Formula & Symmetry & System & Theory & Remark & Result & measured \\
\hline
Ga4AlN5 & Cm & - & DFT-PBE & - & volume 12 A^3/atom & - \\
Sr$_{2}$ZrSnO$_{6}$ & P4/mmm, no. 123 & - & DFT-PBE & - & calculated bandgap 3.6 eV & - \\
Ag$_{3}$In$_{3}$PbSb & Pm, no. 6 & - & DFT-PBE & - & volume 25 A^3/atom & - \\
ordered BaS$_{0.5}$Te$_{0.5}$ & R$\bar{3}$m, no. 166 & -1.5% equibiaxial strain in (0001) & DFT-PBEsol & - & volume 36 A^3/atom & - \\
SnCdSeTe & Pm, no. 6 & at the lattice parameters of SnGeSeTe & r2SCAN+rVV10 & - & mean NN distance 2.821 Å; average nearest-neighbor distance at the 3-coordinate Cd site 2.869 Å & - \\
ZrTi$_{2}$ & P6/mmm, no. 191 & +1.5% equibiaxial strain in (0001) & SevenNet-0 (machine-learned potential) & - & volume 20 A^3/atom & - \\
Li$_{3}$Ag$_{3}$Sn$_{2}$ & Pmm2, no. 25 & +2% equibiaxial strain in (001) & PET-OMAD-S (machine-learned potential) & - & volume 18 A^3/atom & - \\
HfO2 & P42/nmc & +2% uniaxial strain along [001] & PET-OMAD-S (machine-learned potential) & - & volume 11 A^3/atom & unstrained HfO2 (P21/c): volume = 11.53 Å³/atom (diffraction) \\
baddeleyite-type titanium dioxide & P2$_{1}$/c, no. 14 & - & DFT-HSE06 & - & calculated bandgap 3.9 eV & TiO2 (phase not stated): band gap = 3.0 eV (bulk) \\
ZrGeO$_{4}$ (zirconium germanate) & P$\bar{4}$2$_{1}$m, no. 113 & - & DFT-r2SCAN & - & hole conductivity effective mass (directional harmonic mean) 1.974 m₀ & - \\
L12 Pd3Au & Pm-3m & -1% biaxial strain in the (110) plane & DFT-PBEsol & without LO-TO splitting & highest Γ-point phonon frequency 217 cm-1 & - \\
GeC$_{5}$Si$_{2}$ & Cm, no. 8 & under uniaxial strain of +1% in the [100] direction & DFT-r2SCAN & - & length of lattice vector a 9.963 Å; cell parameter along the b axis 2.989 Å; lattice parameter c 5.216 Å; ρ 4.095 g cm⁻³; mean NN distance 1.749 Å; minimum first-shell distance around C 1.581 Å & - \\
Y$_{2}$NBr$_{3}$ & Ibam, no. 72 & P = 3 GPa & DFT-r2SCAN & - & length of lattice vector a 6.861 Å; cell parameter along the b axis 13.21 Å; lattice parameter c 6.154 Å; ρ 5.140 g cm⁻³; mean NN distance 2.559 Å; minimum first-shell distance around Y 2.237 Å & - \\
Ga$_{2}$NP & R3m, no. 160 & P = 12 GPa & DFT-r2SCAN & - & density of electronic states g(E) within roughly 0.2 eV on either side of the Fermi level 0.054 states/eV per atom & - \\
Hf$_{2}$Ti$_{2}$NbN$_{5}$ & I4mm, no. 107 & - & PET-OMat-S (machine-learned potential) & - & lowest zone-center optical phonon frequency (negative if imaginary) 74.31 cm-1 & - \\
ordered Ga$_{0.5}$Al$_{0.5}$As & Cm, no. 8 & -1.6% equibiaxial strain in (100) & PET-MAD-S 1.6 (machine-learned potential) & - & strain energy E$_{s}$ 5.938 meV/atom; mean in-plane normal stress in the tension-positive convention -2.682 GPa & - \\